{"formula": "Ca2PdH4", "sg": "I4/mmm", "xc": "PET-OMAD-S (machine-learned potential)", "V/N [Å³ per atom]": 12.0}
{"formula": "Sc-Hf-Pd compound ScHfPd6", "sg": "P4/mmm", "xc": "PBEsol", "V/N [Å³ per atom]": 15.4}
{"formula": "Ba-Ca-Pt compound BaCaPt", "sg": "P4/nmm", "xc": "MACE-MPA-0 (machine-learned potential)", "V/N [Å³ per atom]": 32.0}
{"formula": "ordered Zr0.5Ti0.5TaGe", "sg": "Cmcm", "xc": "PET-OMat-S (machine-learned potential)", "V/N [Å³ per atom]": 18.1}
{"formula": "In", "sg": "P4132", "measured": "In (I4/mmm): volume = 25.49 Å³/atom (diffraction)", "xc": "r²SCAN+rVV10", "V/N [Å³ per atom]": 26.4}
{"formula": "LaCu2InO4", "sg": "P-3m1", "xc": "r2SCAN", "V/N [Å³ per atom]": 16.0}
{"formula": "K2SSe3SrZn2", "sg": "Cm", "xc": "PBEsol", "V/N [Å³ per atom]": 27.1}
{"formula": "TaNb7N8", "sg": "P-6m2", "xc": "r²SCAN+D3(BJ)+SOC", "V/N [Å³ per atom]": 10.5}
{"formula": "Zr2Ta2MoC5", "sg": "Imm2", "xc": "PET-OMat-S (machine-learned potential)", "V/N [Å³ per atom]": 11.7}
{"formula": "Sr-Ag-Al compound SrAg2Al2", "sg": "P4/nmm", "xc": "PBEsol", "V/N [Å³ per atom]": 21.4}
{"formula": "Hf-Zr-Zn-In compound Hf3ZrZn2In5", "sg": "Pm", "xc": "r2SCAN", "V/N [Å³ per atom]": 20.5}
{"formula": "ordered Ta0.5Nb0.5Ni", "sg": "Imma", "xc": "PBEsol", "V/N [Å³ per atom]": 14.1}
{"formula": "Mg-Y-Pd compound MgYPd", "sg": "P-62m", "xc": "PET-MAD-S 1.6 (machine-learned potential)", "V/N [Å³ per atom]": 21.8}
{"formula": "K2ThAu2Te4", "sg": "C2/m", "xc": "r2SCAN", "V/N [Å³ per atom]": 34.5}
{"formula": "La2GaN3 (lanthanum gallium nitride)", "sg": "C2/c", "xc": "PET-OMat-S (machine-learned potential)", "V/N [Å³ per atom]": 15.8}
{"formula": "Ba2Sr2SnS5", "sg": "Cm", "xc": "vdW-DF2", "V/N [Å³ per atom]": 31.8}